## MoSe$_2$ (molybdenum(IV) selenide), 2D sheet, under an in-plane biaxial strain of -1.5%
DFT (PBE) results
ionization energy: 5.25 eV

## AuNaTe4 in P2/c, at 4 GPa
DFT (PBE) results
cell volume per atom: 28.7 Å^3/atom

## Zn$_2$SeTe in R3m, under biaxial strain of -1% in the (0001) plane
Stillinger-Weber (force field) results
cell volume per atom: 25.3 Å^3/atom

## Ta3W3C5 in Cm
MACE-MPA-0 (machine-learned potential) results
remark: without LO-TO splitting
top zone-centre optical mode: 643 cm⁻¹

## Co$_8$Sb$_3$As in P4mm
DFT (PBEsol) results
E$_{form}$: 0.01 eV atom⁻¹

## InGa$_2$AlO$_6$ in R3, R3 ordering, 100% unlike pairs
MACE-MPA-0+D3(BJ) (machine-learned potential) results
ΔE relative to the R3 ordered structure (54% unlike pairs): 4.384 meV/atom

## Ta$_3$Si in Pm$\bar{3}$n, at the lattice parameters of V$_3$Si
DFT (r2SCAN) results
density of states within about 0.2 eV of the Fermi energy: 0.669 states/eV per atom

## Y$_4$Fe$_{13}$B$_4$ in Cmmm
DFT (PBE) results
calculated k-mesh bandgap (can be wider than the actual bandgap, values under 0.1 eV given as 0): 0.00 eV

## Ga$_3$AlN$_4$ in P$\bar{4}$3m, +0.5% axial strain in the [111] direction
GFN1-xTB (tight binding) results
cell volume per atom: 12.8 Å^3/atom

## BaSr$_2$Ti$_3$O$_9$ in P$\bar{3}$m1
DFT (r2SCAN) results
remark: doubtful
reciprocal of the direction-averaged inverse hole effective mass: 1.166 m_0

## In$_2$SbBr, 2D sheet
hybrid DFT (HSE06) results
calculated band gap: 1.53 eV

## CrNbO$_4$ (chromium orthoniobate) in Cmmm, collinear AFM, moments changing sign from one (110) plane to the next
hybrid DFT (HSE06) results
largest atomic spin magnetic moment: 2.466 μB

## wurtzite cadmium(II) telluride in P6$_3$mc
DFT (PBEsol) results
c$_{33}$: 71.50 GPa
c$_{44}$: 11.80 GPa
Hill-averaged Poisson ratio: 0.352
v$_L$ (polycrystal): 3.219 km s⁻¹
transverse wave speed c$_T$ in a polycrystalline solid: 1.540 km s⁻¹
Debye temperature from elastic constants: 158.8 K
experiment: CdTe (F-43m): Poisson's ratio = 0.4, Debye temperature = 160.8 K (from elastic constants, limit T to 0 K); CdTe (zincblende, F-43m): longitudinal speed of sound = 3.4 km/s (300 K), transverse speed of sound = 1.7 km/s (300 K)

## rutile germanium(IV) oxide, (110) biaxial strain, ε$_∥$ = +2.25%, ε$_⊥$ = 0
DFT (PBE) results
average nearest-neighbor distance ⟨d$_{NN}$⟩: 1.929 Å
minimum first-shell distance around O: 1.921 Å
distance from O to its farthest first-shell neighbor: 2.004 Å

## Ge$_3$Si$_3$N$_8$ in Imm2, under biaxial strain of +2% in the (001) plane
DFT (r2SCAN) results
distance from N to its farthest first-shell neighbor: 2.009 Å
strain perpendicular to the (001) plane: -1.533 %

## KH$_2$PO$_3$S in Cm, under biaxial strain of +1% in the (100) plane
DFT (PBEsol) results
calculated band gap: 4.59 eV

## LaPt$_4$In in F$\bar{4}$3m, (001) biaxial strain, ε$_∥$ = +1%, ε$_⊥$ = 0
DFT (PBEsol) results
density of states within about 0.2 eV of the Fermi energy: 0.474 states/eV per atom
strain-induced change in total energy: 4.236 meV/atom
half-trace of the in-plane stress tensor (compression negative): 3.561 GPa

## HfSiO$_4$ (hafnium(IV) silicate) in P$\bar{3}$m1
MACE-MPA-0+D3(BJ) (machine-learned potential) results
E$_{form}$: -2.99 eV atom⁻¹
experiment: HfSiO4 (hafnon (zircon structure), I41/amd): formation enthalpy = -3.5422 eV/atom (298 K, drop solution calorimetry)

## Zn$_2$Al$_2$O$_5$ in P6$_3$/mmc
revPBE results
calculated minimum direct band gap: 2.184 eV

## Mn$_3$Fe$_2$Ni$_5$ in P4/mmm, under biaxial strain of -0.75% in the (001) plane
DFT (LDA) results
density of states within about 0.2 eV of the Fermi energy: 1.103 states/eV per atom
degree of spin polarisation around E$_F$: -63.84 %
largest atomic spin magnetic moment: 3.386 μB

## TiSi in Cmmm, +1.5% biaxial strain in the (001) plane
DFT (LDA) results
cell volume per atom: 14.0 Å^3/atom

## InGaO$_3$ in R32
DFT (PBE) results
wavenumber of the lowest-lying optical phonon at the Brillouin zone centre (negative if imaginary): 123.5 cm⁻¹

## Ga$_2$Al$_5$BN$_8$ in P3m1
DFT (PBE) results
volumetric mass density: 3.977 g/cm^3
average nearest-neighbor distance ⟨d$_{NN}$⟩: 1.847 Å
unit-cell parameter a: 3.095 Å
cell parameter along the c axis: 19.99 Å
average of the 4 shortest interatomic distances from the Ga site: 1.938 Å

## HfSiC2 in P63mc
DFT (PBE) results
conduction-band effective mass: 0.33 m_0

## LaAgOS in P3m1, -1.6% biaxial strain in the (0001) plane
DFT (PBE) results
cell volume per atom: 21.8 Å^3/atom
experiment: unstrained LaAgOS (P4/nmm): volume = 18.74 Å³/atom (diffraction)

## W2SSe3 in P3m1, +0.5% uniaxial strain along [1-100]
SevenNet-l3i5+D3(BJ) (machine-learned potential) results
cell volume per atom: 19.3 Å^3/atom

## InHgO in Cmme
MS2 results
remark: doubtful: it includes the strain energy of another functional's geometry
E$_{form}$: -0.16 eV atom⁻¹

## Ag$_2$CdSiSe$_4$ in Fmm2
MACE-MPA-0 (machine-learned potential) results
cell volume per atom: 26.7 Å^3/atom

## Bi$_2$PbSnO$_6$ in Pmm2
DFT (PBE) results
cell volume per atom: 18.0 Å^3/atom

## W$_2$MoS$_6$, 2D sheet, under an in-plane biaxial strain of -1%
rVV10 results
ionization energy: 5.86 eV

## AgMnSnO$_4$ in Pmc2$_1$
PBE+U results
largest atomic spin magnetic moment: 3.920 μB

## Sc$_2$InN$_3$ in P$\bar{3}$m1, uniaxial [0001] strain of +2%, laterally clamped
DFT (r2SCAN) results
remark: without LO-TO splitting
top zone-centre optical mode: 619 cm⁻¹